1. InGa3Al2As6 (space group C2), +1.8% shear strain between [001] and [010]: DFT-PBE electron band mass 0.04 mₑ
2. YAlN2 (space group R-3m): DFT-PBE calculated Eg (direct) 2.131 eV
3. InAs: GFN1-xTB (tight binding) mean atomic volume 28.2 Å^3/atom [measured: volume = 27.79 Å³/atom (diffraction)]
4. La4NiMn2O10 (space group I4/mmm): PBE+U calculated E_CBM − E_VBM over the mesh k-points only (may exceed the true Eg, taken as 0 if below 0.1 eV) 0.00 eV